According to CHGNet 0.3.0 (machine-learned potential), HfTi2NbO8 (space group Cmmm) has a cell volume per atom of 11.6 Å^3/atom.

According to PET-OMAD-S+D3(BJ) (machine-learned potential), Sc3AlN4 (space group C2/m) has a cell volume per atom of 10.2 Å^3/atom.

At the DFT (LDA) level, AgAl3 (space group P4/mmm) shows a cell volume per atom of 15.8 Å^3/atom.

At the PET-OMat-S (machine-learned potential) level, tellurium (space group Pmma) shows a cell volume per atom of 34.1 Å^3/atom. Measurements on Te (P3221) find a volume of 33.77 Å³/atom (diffraction).

At the PET-OMat-S (machine-learned potential) level, HZO (space group R-3m) shows a cell volume per atom of 11.0 Å^3/atom.

According to DFT (LDA), manganese(II) oxide (space group P4_2/mmc) (remark: not the ground state) has a cell volume per atom of 10.0 Å^3/atom. Experimentally, MnO (Fm-3m) has a volume of 10.97 Å³/atom (diffraction).

At the DFT (LDA) level, Cr5Te8 (space group P-3m1) (at 1 gigapascals) shows a cell volume per atom of 22.9 Å^3/atom.

At the DFT (PBEsol) level, In2Ga3P5 (space group R3m) shows a cell volume per atom of 22.2 Å^3/atom.

According to SevenNet-0 (machine-learned potential), Ba2SrTi3O9 (space group Amm2) has a cell volume per atom of 13.2 Å^3/atom.

At the SevenNet-0 (machine-learned potential) level, WTeO6 (space group P4/mmm) (at 15 gigapascals) shows a cell volume per atom of 13.2 Å^3/atom.

According to rVV10, Nb5P6 (space group P63/mcm) (+1.5% biaxial strain in the (0001) plane) has a cell volume per atom of 17.9 Å^3/atom.

At the MACE-MPA-0 (machine-learned potential) level, CaCu5-type LaCo5 (biaxially strained by +0.75% in the (0001) plane) shows a cell volume per atom of 14.7 Å^3/atom. Experiment gives unstrained LaCo5 (P6/mmm) a volume of 14.96 Å³/atom (diffraction).

According to DFT (PBEsol), CuPt-type InGaAs2 (biaxially strained by +4.5% in the (0001) plane) has a cell volume per atom of 27.2 Å^3/atom.

According to DFT (PBEsol), TaNb7C8 (space group P2/m) has a cell volume per atom of 11.0 Å^3/atom.

At the SevenNet-0 (machine-learned potential) level, Hf2TaNi2Si3 (space group Cm) (biaxially strained by -0.8% in the (001) plane) shows a cell volume per atom of 14.7 Å^3/atom.

According to SevenNet-0 (machine-learned potential), SrCaRu2O6 (space group I-42m) has a cell volume per atom of 12.2 Å^3/atom.